hexagonal HfCo6Ge4 (#187); GGA-PBEsol; C33 299.7 GPa; C44 105.8 GPa; Voigt-Reuss-Hill Poisson ratio ν_VRH 0.318; longitudinal wave speed c_L in a polycrystal 5.707 km s⁻¹; S-wave velocity of the polycrystalline material 2.948 km s⁻¹; Debye temperature Θ_D from the average sound velocity 423.6 K
trigonal La2Cs2TeSe3 (#156), +2% biaxial strain in the (11-20) plane; evGW0@r2SCAN; calculated energy gap 2.8 eV
tetragonal Pt9Zr2Mg (#123), +2% biaxial strain in the (110) plane, other dimensions held; r²SCAN; average DOS within approximately ±0.4 eV of the Fermi level 0.554 states/eV per atom; strain energy per atom 19.73 meV atom⁻¹; average in-plane stress (σ_xx + σ_yy)/2 (tensile > 0) 9.332 GPa
orthorhombic SnCuAg2Te4 (#39); GGA-PBEsol; V/N 30 Å³ per atom
triclinic In7N3Sb2As2 (#1); LAK; reflectivity at 589 nm 36.02 %; index of refraction at 589 nm 3.564; optical constant k at λ = 589 nm 1.205; index of refraction at 193 nm 1.566; optical constant k at λ = 193 nm 2.067
TlBiCl6 (R-3m); HSE; ρ 3.721 g/cm3; mean nearest-neighbour (NN) spacing 2.660 Å; unit-cell edge length a 7.069 Å; unit-cell parameter c 19.37 Å; average distance from the Tl site to its 12 nearest neighbors 3.960 Å
cubic RuTiSrBaO6 (#216), +4.5% uniaxial strain along [111]; MS-PBEl; average DOS within approximately ±0.2 eV of the Fermi level 0.227 states/eV per atom; spin polarisation near the Fermi level -99.85 %; maximum spin magnetic moment on a single atom 1.387 μB
monoclinic CdSnMg2S4 (#12); B3LYP; calculated smallest direct gap 3.046 eV
rhombohedral Al6NAs5 (#146); GFN1-xTB (tight binding); C44 21.92 GPa; Voigt-Reuss-Hill Poisson ratio ν_VRH 0.277; H_V (empirical estimate) 4.218 GPa; longitudinal wave speed c_L in a polycrystal 4.807 km s⁻¹; S-wave velocity of the polycrystalline material 2.670 km s⁻¹; Debye temperature Θ_D from the average sound velocity 329.2 K
Zn4Ag4Bi3Sb (I4mm); r²SCAN (remark: doubtful: it relaxed to a cell whose proportions differ from the given one's by over 8%); lowest optical-branch frequency at the BZ center (negative for an imaginary mode) -26.56 1/cm
monoclinic silver tantalate (#12); r2SCAN-L; hole eff. mass (directional harmonic avg.) 1.411 m0
MgCu2SiSSe3 (Cm); WC (remark: doubtful: it includes the strain energy of another functional's geometry); E_form -0.5 eV per atom
FeV2Si2 (P4/mbm); GGA-PBEsol; net spin moment 0.3 μB/atom
hexagonal Al6Ga2Rh (#189); HSE; calculated energy gap 0.0 eV
monoclinic InSn4AuSb4 (#3), -1.5% uniaxial strain along [001], other dimensions held; HSE (remark: doubtful); average DOS within approximately ±0.2 eV of the Fermi level 0.419 states/eV per atom
tetragonal Ca4Sr4Ba (#139); TM (remark: doubtful: it includes the strain energy of another functional's geometry); E_form 0.0 eV per atom
hexagonal Pd3Mn (#194); GGA-PBEsol; average DOS within approximately ±0.2 eV of the Fermi level 1.052 states/eV per atom; G_VRH 53.58 GPa; E_VRH 146.2 GPa; C11 259.8 GPa; C12 150.5 GPa; C13 126.2 GPa
cubic WV6Si (#200); r2SCAN+rVV10; V/N 13 Å³ per atom
delafossite silver indium oxide, -3% biaxial strain in the (11-20) plane; r²SCAN; calculated energy gap 0.8 eV; vs observed: unstrained AgInO2 (3-layer polytype, R-3m): band gap 2.05 eV (powder, diffuse reflectance)
monoclinic KH2I (#11); rev-vdW-DF2 (remark: doubtful); unit-cell parameter c 10.28 Å; angle β between the conventional lattice vectors a and c 96.00 degrees; average distance from the K site to its 2 nearest neighbors 2.966 Å
orthorhombic IrCoTa2Ge2 (#26), +1.2% biaxial strain in the (100) plane; GGA-PBEsol (remark: doubtful: the average over energy may be far from the value at the Fermi level itself, and can even change the other way); average DOS within approximately ±0.4 eV of the Fermi level 0.441 states/eV per atom
tetragonal Pd2Co3 (#123), on the lattice of Co3Ni2; GGA-PBEsol; incompressibility 456 GPa
cubic CuRhSc2 (#225); HSE; V/N 17 Å³ per atom
monoclinic SnLiH (#11); BEEF-vdW; E_form -0.1 eV per atom
monoclinic BiSn2Au4Sb (#3); rMS-RPBEl; average DOS within approximately ±0.4 eV of the Fermi level 0.456 states/eV per atom
CoPd2PtS6 (R-3); MACE-MPA-0 (machine-learned potential); incompressibility 80 GPa
TaNbC2 (P-6m2); MS0; V/N 11 Å³ per atom
VWO4 (Pmn21); GGA-PBEsol; V/N 11 Å³ per atom
cubic Ni2FeSb (#225); GGA-PBEsol (remark: not the ground state); maximum spin magnetic moment on a single atom 2.746 μB
orthorhombic Bi3Sc4Se (#65), at 1.5 GPa; r²SCAN; unit-cell edge length a 8.286 Å; lattice parameter b 11.69 Å; unit-cell parameter c 4.127 Å; ρ 7.360 g/cm3; mean nearest-neighbour (NN) spacing 2.887 Å; shortest Sc–neighbor distance in the first coordination shell 2.847 Å
monoclinic Al2GaInP2SbAs (#8), -1% biaxial strain in the (010) plane; PET-OMat-S+D3(BJ) (machine-learned potential); strain energy per atom 1.749 meV atom⁻¹; average in-plane stress (σ_xx + σ_yy)/2 (tensile > 0) -1.155 GPa
MnCo4Ge6 (I-42m); GAM; average DOS within approximately ±0.4 eV of the Fermi level 0.461 states/eV per atom; spin polarisation near the Fermi level -11.23 %; maximum spin magnetic moment on a single atom 4.157 μB